Calculated properties

## CdGa4As4Se (#8), Ge dopant on a Ga site (site 2 of 4), 1 in every 12 substituted
SCAN results
remark: doubtful: it includes the strain energy of another functional's geometry
energy of substitution: 1.18 eV

## CaBe2Ge2 (#129), (100) facet, 4.0 Å thick layer
PBE+D3(BJ) results
electron work function: 3.80 eV

## RhCuAl2 (#123), (110) facet, 6.3 Å thick layer
RPBE results
calculated E_g: 0.00 eV

## YInN2 (#123), (110) facet, 7.2 Å thick layer
GGA-PBEsol results
remark: doubtful: it includes the strain energy of another functional's geometry
surface formation energy: 0.98 J/m²

## rock-salt ZrN, (001) facet, 9.1 Å thick layer
DFT-LDA results
electron work function: 2.27 eV
experimental value: ZrN (Fm-3m): work function 3.9 eV

## SnGeO4 (#18), (010) facet, 10.2 Å thick layer
GGA-PBE results
E_vac − E_VBM: 7.45 eV

## AlBAs2 (#160), (11-20) facet, 5.6 Å thick layer
revPBE+D3(BJ) results
remark: doubtful: it includes the strain energy of another functional's geometry
surface formation energy: 1.09 J/m²

## B2 AuZn (Pm-3m), In substituting for Au, 25% In
GGA-PBE results
DOS near E_F (about ±0.4 eV): 0.281 states/eV per atom

## zinc-blende SiGe (F-43m), Ga substituting for Si, 1 in 16
SevenNet-l3i5 (machine-learned potential) results
energy of substitution: -0.03 eV

## Ag2S (#63), N dopant on a S site, 1 in every 8 substituted
GGA-PBE results
cell parameter a: 4.453 angstrom
lattice parameter b: 7.463 angstrom
lattice parameter c: 7.880 angstrom
⟨d⟩ from the doped site to its 5 NNs: 2.146 angstrom
change in cell volume per atom: -3.608 %

## alpha-cristobalite SiO2, (001) facet, 7.0 Å thick layer
HSE06 hybrid DFT results
E_vac − E_VBM: 9.32 eV
experimental value: SiO2 (amorphous): ionisation energy 9.4 eV

## BaTiO3 (Cmm2), N substituting for O (6-fold site), under +2.4% of biaxial strain in the (110) plane, 1 in 18
MACE-MPA-0 (machine-learned potential) results
energy of substitution: 4.55 eV

## anduoite (RuAs2), Mn dopant on a Ru site, 1 in every 8 substituted
AM05+U results
largest local magnetic moment (spin contribution): 3.548 μB

## tetragonal WSi2 (#139), (001) facet, 11.7 Å thick layer
revPBE results
DOS near E_F (about ±0.2 eV): 0.483 states/eV per atom

## TiVN2 (#123), (110) facet, 4.1 Å thick layer
DFT-LDA results
remark: doubtful: it includes the strain energy of another functional's geometry
surface formation energy: 1.67 J/m²

## InAlO3 (#160), Ge dopant on an In site, 14.3% Ge substitution
GGA-PBEsol results
calculated maximum gap around the Fermi energy: 1.983 eV
calculated E_LUMO − E_HOMO: 0.000 eV

## WC-type NbN, (11-20) facet, 7.3 Å thick layer
rev-vdW-DF2 results
DOS near E_F (about ±0.2 eV): 0.553 states/eV per atom

## rock-salt NaH
GGA-PBE results
mean atomic volume: 14.0 Å^3/atom
experimental value: volume 14.53 Å³/atom (diffraction)

## LaAgO2 (#194), (11-20) facet, 7.7 Å thick layer
GGA-PBE results
average nearest-neighbour interatomic distance: 2.103 angstrom
vertical distance between the film's topmost and bottommost nuclei: 5.413 angstrom
smallest interatomic separation: 2.023 angstrom

## CdPSe3 (#148)
DFT-LDA results
calculated E_g^dir: 1.155 eV

## CoWP (#62), (001) facet, 10.0 Å thick layer
r2SCAN meta-GGA results
DOS near E_F (about ±0.2 eV): 0.580 states/eV per atom

## Pt8Ge3Si5 (#6), neutral Ge-site vacancy (next to 2 Ge and 6 Pt), 32 atoms per supercell, pure elements as reference
r2SCAN meta-GGA results
remark: doubtful
formation energy: 0.28 eV

## Na7Al3O8 (#2), neutral Na-site vacancy (site 4 of 7), 36 atoms/cell
r2SCAN meta-GGA results
average nearest-neighbor outward relaxation at the defect site: 0.200 angstrom
largest displacement of a host atom: 0.307 angstrom

## 3R-MoSe2 (#160), 2D form, 4-layer stack
HSE06@PBE results
calculated E_g: 1.27 eV
experimental value: MoSe2 (3-layer polytype, R3m): optical gap 1.4 eV (nanostructure, 2 layers, 4 K, photoluminescence)

## LaTh3Zn2 (#42), (110) facet, 4.8 Å thick layer
PET-MAD-S 1.6 (machine-learned potential) results
surface formation energy: 1.08 J/m²

## Ga2AlP2As (P3m1), (11-20) surface, 5.9 Å film
r2SCAN+D3(BJ)-ATM results
remark: doubtful: it includes the strain energy of another functional's geometry
surface formation energy: 1.05 J/m²

## trigonal LiNbO3, neutral H interstitial, 40 atoms per supercell, pure elements as reference
MACE-MPA-0 (machine-learned potential) results
formation energy: -0.92 eV

## FeAl, slab cut parallel to the (110) plane, around 8 Å in thickness
DFT-LDA results
electron work function: 4.61 eV

## W3MoSe8 (#44), neutral Se-site vacancy (site 4 of 4), 24 atoms/cell
rVV10 results
average nearest-neighbor outward relaxation at the defect site: -0.061 angstrom
largest displacement of a host atom: 0.075 angstrom

## hexagonal FeGe, neutral native Ge interstitial, 36 atoms/cell
r2SCAN meta-GGA results
remark: doubtful
total magnetization of the cell: 38.3 μB

## In2Ga3Al3N8 (#6), Ge dopant on an Al site (site 2 of 3), 1 in every 6 substituted
GGA-PBEsol results
cell parameter a: 7.741 angstrom
lattice parameter b: 3.237 angstrom
lattice parameter c: 7.753 angstrom
⟨d⟩ from the doped site to its 4 NNs: 1.927 angstrom
change in cell volume per atom: 1.247 %

## spinel MgGa2O4 (#227)
PBEsol0 results
calculated maximum gap around the Fermi energy: 5.716 eV
calculated E_LUMO − E_HOMO: 5.716 eV